Simulation summary

formula  space group  system  method  remark  volume [Å³ per atom]  experimental value
CsK2As  Fm-3m  -  PET-OMAD-S (machine-learned potential)  -  34.4  -
LuNbSe4  P2/c  -  r2SCAN meta-GGA  -  24.4  -
CuPt4  I4/m  +1.6% biaxial strain in the (001) plane  r²SCAN-L  -  15.1  -
TbRu2B2  I4/mmm  -1% uniaxial strain along [110]  HSEsol  -  14.4  -
RbK2H2F  I4/mmm  -0.75% equibiaxial strain in (001)  r2SCAN meta-GGA  -  22.1  -
AgY2ScC  P4/mmm  -  r²SCAN+SOC  -  21.7  -
Mg2HgN2  C2/m  -  SevenNet-l3i5 (machine-learned potential)  -  15.4  -
Al2O3  R3m  -1.5% biaxial strain in the (0001) plane  vdW-DF3-opt2  -  9.0  unstrained Al2O3 (R-3c): volume 8.47 Å³/atom (diffraction)
TaHfSi2P2  P4mm  -  BEEF-vdW  -  15.9  -
GaAs  -  -  optPBE-vdW  -  24.1  volume 22.59 Å³/atom (diffraction)
Zn3HgS2Se2  R3m  -  Stillinger-Weber (force field)  -  22.7  -
HfTiMoAu  P4mm  -  optB88-vdW  -  17.7  -
Na2AlF5  P4/mmm  -  sX-LDA  -  12.0  -
CdO  Fm-3m  -1.6% biaxial strain in the (001) plane  r2SCAN meta-GGA  -  12.8  unstrained CdO (Fm-3m): volume 12.95 Å³/atom (diffraction)
hexagonal WC  P-6m2  -  r2SCAN meta-GGA  -  10.4  volume 10.32 Å³/atom (diffraction)
A15 Ta3Pt  -  -  SG4  -  17.0  -
RhCu  Amm2  -  r2SCAN meta-GGA  -  12.8  -
GeSi7  P-4m2  uniaxially strained by -4.5% along [001]  DFT (PBEsol)  -  20.0  -
GeNb3C3Sn  Amm2  -  DFT (PBEsol)  -  16.6  -
LuScAu2O6  P2/m  -  r2SCAN meta-GGA  -  13.4  -
Ba2SrS3  Immm  -  DFT-LDA  -  29.4  -
BaPdSiGe2  Fmm2  -  vdW-DF3-opt1  -  20.8  -
Ag2AsS3  Imm2  -3% biaxial strain in the (100) plane  PET-OMat-S (machine-learned potential)  -  22.3  -
BeZn4Se5  I-4  -  PET-OMat-S+D3(BJ) (machine-learned potential)  -  21.3  -
Ti6Sc2O  P-3m1  -  MACE-MPA-0 (machine-learned potential)  -  16.9  -
Pt2Al  I4/mmm  -  HSE06 hybrid DFT  -  14.5  -
GeSi4C5  I-4  -  PET-OMAD-S+D3(BJ) (machine-learned potential)  -  10.4  -
WC-type ZrTe  -  uniaxially strained by -0.75% along [11-20]  OFR2  -  23.6  unstrained ZrTe (P-6m2): volume 23.68 Å³/atom (diffraction)
LiBaP  P4/nmm  -  vdW-DF3-opt1  -  23.9  -
chalcopyrite ZnGeSb2  I-42d  +1.5% equibiaxial strain in (001)  PET-OMAD-S (machine-learned potential)  -  28.5  -
Cu2InGaO4  P2/m  -  DFT (PBEsol)  -  12.2  -
CrTe2  Pa-3  -  HISS  doubtful  27.1  -